Computed values

NaScBi2O6 in R3, #146 was studied in SevenNet-0 (machine-learned potential), where its V/N equals 14.5 A^3/atom.
CsYO2 in R-3m, #166 was studied in r2SCAN meta-GGA, where its V/N equals 18.6 A^3/atom.
tetrataenite (NiFe) (ε_biax = +1% in the (110) plane) was studied in LAK, where its V/N equals 11.9 A^3/atom. In experiments on unstrained NiFe (P4/mmm), the volume is 11.49 Å³/atom (diffraction).
Within DFT-LDA, RbHCl2 in I4/mcm, #140 is found to have a V/N of 23.7 A^3/atom.
zinc silicate (Zn2SiO4) in Cmc21, #36 was studied in LC-ωPBE, where its V/N equals 8.8 A^3/atom. When Zn2SiO4 (R-3) is measured, the volume is 12.46 Å³/atom (diffraction).
Within rev-vdW-DF2, CaFe2SiP in I4mm is found to have a V/N of 14.5 A^3/atom.
Within r2SCAN meta-GGA, HfNbV2C4 in P2/m is found to have a V/N of 10.4 A^3/atom.
Within SG4, NbIrGa in P-62m is found to have a V/N of 15.2 A^3/atom.